First-principles data

Nb (space group Im-3m)
functional: DFT-PBE
volume: 18.2 Å³/atom
lab value: volume = 18.56 Å³/atom (diffraction)

CuAlTe2 (space group Amm2)
functional: PBE+D3(BJ)
volume: 23.9 Å³/atom

MgSn3O4 (space group P4mm), 6 GPa
functional: MACE-MPA-0+D3(BJ) (machine-learned potential)
volume: 15.2 Å³/atom

RbInH4 (space group I-4m2)
functional: DFT-PBEsol
volume: 18.0 Å³/atom